Crystal  Space group  lab value  Method  Bulk modulus B_0 [GPa]
hexagonal BaPtZn  P6₃/mmc, no. 194  -  r2SCAN  58
2H-tantalum disulfide  -  -  r2SCAN+rVV10  53
orthorhombic Hf₃N₄Na  Cmmm, no. 65  -  r2SCAN  222
orthorhombic CrNi₂S₄  Imma, no. 74  -  r2SCAN  86
β-silver telluride  -  bulk modulus = 66.48 GPa (monoclinic beta-Ag2Te, powder, 300 K, high-pressure XRD)  r2SCAN  58
KErTe2  R-3m  -  r2SCAN+rVV10  33
Sr5La5CuNi4O20  P1  -  r2SCAN  150
K3Ta2O7  I4/mmm  -  r2SCAN  106
orthorhombic GeNb₂  Pnma, no. 62  -  r2SCAN  188
orthorhombic PScTi  Pnma, no. 62  -  r2SCAN  126
orthorhombic ZrGe₂ (zirconium digermanide)  Cmcm, no. 63  -  r2SCAN+rVV10  120
hexagonal ScZr₃  P6₃/mmc, no. 194  -  LDA  94